Formula  Space group  System  expt.  Method  Remark  Result
Ga2Al2As3Sb  P3m1  -  -  DFT-LDA  -  calculated band-gap energy 0.00 eV
MoO2 (molybdenum dioxide)  Pa-3  at the lattice parameters of RuO2  -  HSE06 hybrid DFT  -  calculated band-gap energy 0.00 eV
CrNiSn  F-43m  -  -  MS-PBEl  not the ground state; doubtful  formation energy per atom 0.06 eV/atom
AlLa2O6Sc  C2/m  -  -  DFT (PBEsol)  -  cell volume per atom 11.9 Å³/atom
CuSeO3 (copper selenite)  P21/m  -  CuSeO3 (monoclinic, P21/c): ordered moment = 0.46 μB (for Cu, 1.5 K, neutron diffraction)  DFT (PBEsol)  -  density of states N(E) averaged over approximately E_F ± 0.4 eV 0.455 states/eV per atom; electron spin polarization in an energy window around E_F -17.06 %; largest atomic spin magnetic moment 0.377 μ_B
FePt4AgGa2  P4/mmm  -  -  PBEsol+SOC  not the ground state  magnetization M 0.43 μ_B/atom
AsGa4PSb2  Amm2  pressure: 1 GPa  -  HSE06 hybrid DFT  -  cell volume per atom 24.7 Å³/atom
CuN3Pr2  Immm  -  -  r2SCAN meta-GGA  -  formation energy per atom -1.05 eV/atom